rhombohedral lanthanum aluminate (R-3c), uniaxially strained by +2.25% along [11-20], zero transverse strain by DFT (PBEsol) -> effective mass of electrons 0.73 m₀
rhombohedral ScZnAlO4 (scandium zinc aluminum oxide) (R3m), (0001) in-plane biaxial strain of -2% by DFT (PBEsol) -> effective mass of electrons 0.41 m₀
monoclinic ordered Sn0.5Ge0.5S (Pm) by DFT (r2SCAN) -> effective mass of electrons 0.20 m₀
monoclinic LaYNb2O8 (lanthanum yttrium niobium oxide) (C2), +2.25% shear deformation between [100] and [010] by DFT (PBEsol) -> effective mass of electrons 1.27 m₀
rock-salt calcium selenide by rev-vdW-DF2 -> effective mass of electrons 0.38 m₀
TiWO5 (Pmc21) by TPSS -> effective mass of electrons 1.01 m₀
n = 2 Ruddlesden–Popper Sr3Ti2O7 by DFT (r2SCAN) -> effective mass of electrons 0.64 m₀
orthorhombic ScBa2TaO6 (scandium barium tantalum oxide) (Amm2) by DFT (PBEsol) (remark: doubtful) -> effective mass of electrons 0.51 m₀
β-silicon tetrabromide, under biaxial strain of +1.5% in the (100) plane, other dimensions fixed by rev-vdW-DF2 -> effective mass of electrons 0.62 m₀
orthorhombic BaSrSnTiO6 (Pmmm) by DFT (PBEsol) -> effective mass of electrons 0.40 m₀
monoclinic ordered Sn0.25Ge0.75Te (Cm), (001) in-plane biaxial strain of -1.2% by DFT (PBEsol) (remark: doubtful: the gap is so narrow that the bands may be inverted) -> effective mass of electrons 0.11 m₀
ZrSiC2 (P63mc) by DFT (PBEsol) -> effective mass of electrons 0.21 m₀
trigonal Zn6S5Se (P3m1) by AM05 -> effective mass of electrons 0.15 m₀
monoclinic Ga5AlN6 (gallium aluminum nitride) (Cm) by DFT (PBE) -> effective mass of electrons 0.18 m₀
monoclinic ordered Mg0.5Zn0.5O (Pm), (010) in-plane biaxial strain of +1% by DFT (PBE) -> effective mass of electrons 0.25 m₀
Zn3InGaO6 (R3m), +3.6% biaxial strain in the (0001) plane by DFT (PBEsol) (remark: doubtful: the differences between the cells may be largely numerical noise or rounding) -> effective mass of electrons 0.17 m₀ [lab value: unstrained Zn3InGaO6 (R-3m): electron mass 0.2 m_e (Seebeck coefficient against carrier density)]
hexagonal ordered GaSe0.5S0.5 (P63mc), uniaxially strained by +2% along [1-100] by PBE+D3 -> effective mass of electrons 0.14 m₀
tetragonal Rb3NbO8 (rubidium niobium oxide) (I-42m), under biaxial strain of -1.5% in the (100) plane, other dimensions fixed by DFT (r2SCAN) -> effective mass of electrons 2.28 m₀
anatase titanium dioxide by RPBE -> effective mass of electrons 0.62 m₀ [lab value: electron mass 1 m_e (anatase, smallest effective mass, slightly oxygen-deficient)]
rhombohedral GeSb2S4 (R3m), uniaxially strained by -0.5% along [0001] by LAK -> effective mass of electrons 0.28 m₀
tetragonal GaAl3P2Sb2 (P-4m2) by DFT (PBE) -> effective mass of electrons 0.14 m₀
orthorhombic PbZn2SeTe2 (Imm2) by DFT (r2SCAN) (remark: doubtful) -> effective mass of electrons 0.27 m₀
orthorhombic La3Si2N3O4 (Immm), (001) in-plane biaxial strain of +0.75% by vdW-DF-cx -> effective mass of electrons 0.50 m₀
Ga5AlAs6 (P3m1), +2.4% biaxial strain in the (0001) plane by PW91 (remark: doubtful: the gap is so narrow that the bands may be inverted) -> effective mass of electrons 0.03 m₀